Calculated properties

Formula  Space group  Method  Average volume per atom [Å³ per atom]  measured
CaAu3Zn3  P6_3/m  GGA-PBEsol  17.8  -
YNiAlGa  Cmc2_1  MACE-MPA-0 (machine-learned potential)  17.6  -
KScTi2O6  C2/c  r²SCAN  15.8  -
FePt2Au  R-3m  GGA-PBEsol  14.8  -
RbCuZnS2  Cmme  HSE  24.0  -
Ag3Au  Pmmn  r²SCAN  17.4  -
Bi4Al3GaO12  P2  r²SCAN  13.5  -
Zn2Ga3Al3  Immm  r²SCAN  16.0  -
MgB2S4  I4/m  r²SCAN  17.5  -
Hf3TiTa4Si4  Amm2  SG4  17.2  -
titanite-type CaAlSiO4F  -  SevenNet-l3i5 (machine-learned potential)  11.1  volume = 10.75 Å³/atom (diffraction)
Tl2Se5  C2/m  GGA-PBEsol  26.6  -
MoCrAsP3  Cm  PET-OMat-S (machine-learned potential)  14.4  -
Ti4CrWGa4  P4/m  MACE-MPA-0 (machine-learned potential)  15.9  -
Gd3YSc4O12  Pm  HSE  12.4  -
Pd4Pt2AlIn  I4/mmm  HSE  15.3  -
ScHfNi  Pnma  PET-OMat-S (machine-learned potential)  18.7  -
Hg2SiGeO6  R-3  PBEsol+D3  10.1  -
InGa3P2As2  Cm  r²SCAN  22.8  -
ScPdAg  Cmcm  r2SCAN+SOC  17.5  -
MnCo3Ga2  Cmmm  GGA-PBEsol  11.3  -
TiTa4C4  I4/m  PET-OMat-S (machine-learned potential)  12.2  -
FeCo4PdPt5Cu  Pm  r²SCAN  13.5  -
CaPt2Au4  I4/mmm  r2SCAN-L  19.0  -